First-principles data

r2SCAN meta-GGA run on BGa₂Ni₆ in Fm-3m, No. 225 finished: mass per unit volume = 8.64 g/cm^3, formation energy with respect to competing phases = 20 meV per atom, cohesive energy = 4.73 eV atom⁻¹, total DOS at the Fermi energy = 0.53 per eV per atom
HSE06 hybrid DFT run on CsICl2 in R-3m finished: calculated minimum direct band gap = 3.58 eV
r2SCAN meta-GGA run on HMgSbSr in P3m1, No. 156 (remark: without LO-TO splitting) finished: top zone-centre optical mode = 1074 cm-1
r2SCAN+D3 run on CaAlTeBr3 in P3m1 finished: formation enthalpy = -1.59 eV atom⁻¹
GGA-PBE run on AsPdPt in P-62m, No. 189 finished: total magnetic moment per atom = 0.00 Bohr magnetons per atom
r2SCAN, from the Fermi surface run on Bi₃Ni in Pnma, No. 62 finished: ⟨ħω_p⟩ = 3.13 eV
r2SCAN+rVV10 run on Br₂Ge₂I₅La₆ in C2/m, No. 12 finished: highest plasma frequency ωp in any direction = 2.80 eV, ratio of the largest to the intermediate principal plasma frequency = 2.9
r2SCAN's bands fitted to HSE06's (with spin-orbit coupling) run on CdGeS₄Zn in I-4, No. 82 finished: energy gap Eg of the band structure used, at the HSE06+SOC level = 3.02 eV
r2SCAN+rVV10 run on AlRbSiTe₄ in I222, No. 23 finished: mass per unit volume = 4.17 g/cm^3, formation energy with respect to competing phases = -16 meV per atom, cohesive energy = 3.38 eV atom⁻¹
r2SCAN+rVV10 run on wurtz-stannite AgCd₂GaSe₄ in Pmn2₁, No. 31 finished: formation enthalpy = -0.62 eV atom⁻¹
r2SCAN meta-GGA run on RbTaO3 in Amm2 finished: mass per unit volume = 7.87 g/cm^3, formation energy with respect to competing phases = 21 meV per atom, cohesive energy = 6.28 eV atom⁻¹
GGA-PBEsol run on Cd₂InLu in P4/mmm, No. 123 finished: total magnetic moment per atom = 0.00 Bohr magnetons per atom
GGA-PBE run on HInNb₂Te₄ in R3m, No. 160 finished: formation enthalpy = -0.39 eV atom⁻¹
r2SCAN, Reuss's bound at 300 K run on filled skutterudite LaOs₄P₁₂ finished: BR (300 K, r2SCAN) = 179 GPa [experiment: bulk modulus = 190 GPa (powder, high-pressure synchrotron XRD)]
HSE06 hybrid DFT run on BaC₄N₄Pt in P4/mmm, No. 123 finished: calculated band gap = 3.49 eV
r2SCAN+D4 run on Cl₄LiY in P4/nbm, No. 125 finished: formation enthalpy = -2.46 eV atom⁻¹